When the (11-20) surface of MgPtO2 (R-3m) (8.9 Å film) is calculated with WC, the density of states within about 0.2 eV of the Fermi level is 1.106 states/eV per atom. When the TaHf₂C₃ (100) surface (C2/m) (d_slab = 13.6 Å) is calculated with PBEsol, the mean distance to the nearest neighbour is 2.201 Å, the distance between the film's outermost nuclei is 11.44 Å and the shortest distance between two atoms is 2.054 Å. We ran PBEsol on a neutral Si antisite on the Ti site in PtTiSi (Pnma) (periodic cell with 24 atoms) and found that its calculated gap between filled and empty levels is 0.000 eV. We ran r2SCAN on the (100) surface of ZrSiTe (P4/nmm) (20.4 Å film) and found that its work function is 4.34 eV. When GeC (R3m) is calculated with B3LYP, the calculated widest gap near the Fermi level is 3.484 eV and the calculated gap between filled and empty levels is 3.484 eV. When the Hg₂P₃Cl (001) surface (C2/c) (d_slab = 15.0 Å) is calculated with PBEsol, the surface energy is 0.78 J/m². We ran PET-MAD-S 1.6 (machine-learned potential) on metallic silver and found that its volume is 17.5 Å³ per atom. Experiment gives it a volume of 17.05 Å³/atom (293 K, diffraction). We ran PBE+D3(BJ) on AlBPN (Pmc2₁) and found that its mean electron mass is 0.54 electron masses. We ran PBE+D3(BJ) on a sheet of CdCl2 (P-4m2) (1 layer) and found that its mean electron mass is 0.57 electron masses. When the Ru₃Ta (111) surface (Pm3̄m) (d_slab = 6.7 Å) is calculated with PBEsol, the mean distance to the nearest neighbour is 2.652 Å, the distance between the film's outermost nuclei is 4.328 Å and the shortest distance between two atoms is 2.624 Å. When a free-standing 2D crystal of ZrHf₂S₆ (C2/m) (2-layer stack) is calculated with HSE06@PBE, the electron affinity is 4.87 eV. When a free-standing 2D crystal of MnCdBrCl₃ is calculated with WC (remark: doubtful), the electron affinity is 4.20 eV.